First-principles data

r²SCAN gives CsH2PO4 (P21/m) a lattice constant a of 4.916 Å, a lattice constant b of 6.296 Å, a lattice constant c of 7.907 Å and a cell angle β of 108.39 degrees. Measurements on CsH2PO4 (P21/m) find a = 7.899, b = 6.325, c = 4.89 Å (200 K, experimental value quoted from Frazer et al., on the paper's own axes). optB88-vdW predicts that wurtzite copper hydride has a lattice constant a of 2.860 Å and a lattice constant c of 4.612 Å. Experiment gives it a = 2.899, c = 4.623 Å (wurtzite). RPBE predicts that Cr₅Se₈Tl (C2/m) has a lattice constant a of 19.386 Å, a lattice constant b of 3.728 Å, a lattice constant c of 9.210 Å and a cell angle β of 106.19 degrees. Experimentally, it has a = 18.699, b = 3.594, c = 8.942 Å (diffraction, on the paper's own axes). LDA gives hcp hafnium a lattice constant a of 3.119 Å and a lattice constant c of 4.944 Å. Experiment gives it a = 3.2 Å (hexagonal). LAK gives spinel CuRh2S4 (Fd-3m) a lattice constant a of 9.980 Å. Measurements on it find a = 9.72 Å (spinel). r²SCAN gives AlCTa₂ MAX phase a lattice constant a of 3.075 Å and a lattice constant c of 13.932 Å. When it is measured, a = 3.079, c = 13.854 Å (polycrystal, experiment). MS2 gives rubidium hexafluorozirconate (P3̄m1) a lattice constant a of 6.139 Å and a lattice constant c of 4.789 Å. Measurements on Rb2ZrF6 (P-3m1) find a = 6.16, c = 4.82 Å (diffraction). LDA gives Co4Nb2O9 (P-3c1) a lattice constant a of 4.739 Å and a lattice constant c of 14.374 Å. In the lab, Co4Nb2O9 (P-3c1) shows a = 5.177, c = 14.168 Å (diffraction). vdW-DF-cx predicts that filled skutterudite CaFe₄Sb₁₂ has a lattice constant a of 9.095 Å. Measurements on CaFe4Sb12 (Im-3) find a = 9.171 Å (skutterudite). optB86b-vdW gives antifluorite K2Se (Fm-3m) a lattice constant a of 7.633 Å. Experiment gives it a = 7.68 Å (fluorite, X-ray diffraction). B3LYP gives CeRu4Sb12 (Im-3) a lattice constant a of 9.443 Å. When it is measured, a = 9.266 Å (filled skutterudite). r²SCAN gives tetragonal tin monoxide a lattice constant a of 3.804 Å and a lattice constant c of 4.956 Å. As measured, it has a = 3.802, c = 4.836 Å (litharge type (B10), 299 K). revPBE gives cubic Laves phase lanthanum dialuminide (Fd3̄m) a lattice constant a of 8.196 Å. When LaAl2 (Fd-3m) is measured, a = 8.18 Å (C15 (Cu2Mg type), diffraction). BEEF-vdW predicts that brownmillerite-type Co₂O₅Sr₂ (Ima2) has a lattice constant a of 16.465 Å, a lattice constant b of 5.494 Å and a lattice constant c of 5.409 Å. In the lab, it shows a = 15.778, b = 5.574, c = 5.47 Å (diffraction, on the paper's own axes). r²SCAN predicts that zinc-blende CuCl (F-43m) has a lattice constant a of 5.351 Å. Experimentally, it has a = 5.42 Å (ZnS type). r2SCAN0 predicts that mercury telluride (F4̄3m) has a lattice constant a of 6.519 Å. Experimentally, HgTe (F-43m) has a = 6.43 Å (zincblende, 298 K). PBEsol gives Heusler CuRh₂Sn (Fm3̄m) a lattice constant a of 6.127 Å. As measured, CuRh2Sn (Fm-3m) has a = 6.146 Å (Heusler). SCAN predicts that CuSO4·5H2O (P-1) has a lattice constant a of 5.940 Å, a lattice constant b of 6.009 Å, a lattice constant c of 10.625 Å, a cell angle α of 77.27 degrees, a cell angle β of 82.36 degrees and a cell angle γ of 72.75 degrees. In the lab, CuSO4·5H2O (P-1) shows a = 5.968, b = 6.096, c = 10.637 Å (single crystal, 100 K, single-crystal X-ray diffraction, on the paper's own axes). r2SCANh predicts that C15 ScAl2 (Fd-3m) has a lattice constant a of 7.547 Å. As measured, it has a = 7.58 Å (powder XRD). PBE0 predicts that HgPt (P4/mmm) has a lattice constant a of 3.005 Å and a lattice constant c of 3.888 Å. In the lab, it shows a = 2.971, c = 3.825 Å (diffraction). BEEF-vdW predicts that Bi₂CdS₄ (C2/m) has a lattice constant a of 13.405 Å, a lattice constant b of 4.056 Å, a lattice constant c of 15.110 Å and a cell angle β of 116.06 degrees. Experiment gives it a = 13.12, b = 3.986, c = 14.623 Å (single crystal, 296.2 K, single-crystal X-ray diffraction, on the paper's own axes). B3LYP gives strontium hexaboride (Pm3̄m) a lattice constant a of 4.199 Å. When it is measured, a = 4.2 Å (CaB6 type (D21)). r2SCAN+D3 gives PrScO3 (Pnma) a lattice constant a of 5.794 Å, a lattice constant b of 8.027 Å and a lattice constant c of 5.603 Å. In the lab, it shows a = 5.78, b = 8.025, c = 5.608 Å (diffraction, on the paper's own axes). SCAN gives chalcopyrite silver gallium selenide a lattice constant a of 5.981 Å and a lattice constant c of 11.047 Å. As measured, AgGaSe2 (I-42d) has a = 5.98 Å (chalcopyrite, 300 K).